We ran PBE on CoMn₂O₃ (P3̄m1, No. 164) and found that its net magnetic moment μ is 0.00 μB/atom.
We ran MACE-MPA-0 (machine-learned potential) on Eu₃O₂S (P3̄m1, No. 164) and found that its volume per atom is 19.1 Å³ per atom.
We ran PET-OMAD-S (machine-learned potential) on VKSO₆ (P2₁2₁2₁, No. 19) (shear strain of +3.6% between the [100] and [010] directions) and found that its strain energy is 0.732 meV/atom and its stress in shear is 0.452 GPa.
Experiment gives MgSiP2 (I-42d) a band gap of 2.03 eV (chalcopyrite, 298 K, pseudodirect, E perpendicular to c, photoconductivity). When chalcopyrite MgSiP2 (I-42d) is calculated with HSE06@PBE, the calculated direct band gap is 1.932 eV.
We ran PBEsol on GaTaCGe (P3m1) (on the lattice of GaVCGe) and found that its calculated VBM–CBM gap is 0.00 eV.
We ran PBEsol on InAu₃Sb (P2/m, No. 10) and found that its lattice parameter along the a axis is 5.875 Å, its unit-cell edge length b is 4.802 Å, its lattice parameter c is 7.652 Å, its calculated density is 12.74 g cm⁻³, its mean nearest-neighbor separation is 2.772 Å and its conventional-cell β is 92.23 deg.
When L12 Cu₃Au (Pm3̄m, No. 221) is calculated with AM05, the DOS near EF (about ±0.2 eV) is 0.256 states/eV per atom and the ⟨vF⟩ is 8.601 10⁵ m/s.
In experiments on Sb2O3 (Pccn), the optical gap is 3.32 eV (taking the transition as direct, at an unstated temperature, by diffuse reflectance, on a powder). We ran AM05 on diantimony trioxide (P3̄m1, No. 164) (at p = 3 GPa) and found that its calculated direct band gap is 0.767 eV.